compound & symmetry & case & measured & method & result \\
\hline
MgMoN2 & P63/mmc & - & - & HSE06 & calculated minimum direct band gap 2.734 eV \\
PtGe (platinum monogermanide) & P2$_{1}$3, no. 198 & - & PtGe (Pnma): formation enthalpy = -91 kJ/mol (by direct synthesis calorimetry) & PET-OMat-S (machine-learned potential) & heat of formation -0.29 eV per atom \\
Rh$_{3}$W & P6$_{3}$/mmc, no. 194 & +2% biaxial strain in the (0001) plane, other dimensions held & - & PBE & mean nearest-neighbour (NN) spacing 2.718 angstrom; shortest bond length from W to its first coordination sphere 2.718 angstrom; longest W bond length in the first coordination shell 2.807 angstrom \\
MoW$_{3}$S$_{8}$ & Pmm2, no. 25 & -3.6% biaxial strain in the (010) plane & - & GFN1-xTB (tight binding) & strain-induced change in total energy 33.59 meV per atom; average of the two in-plane principal stresses (tension taken as positive) -9.296 GPa \\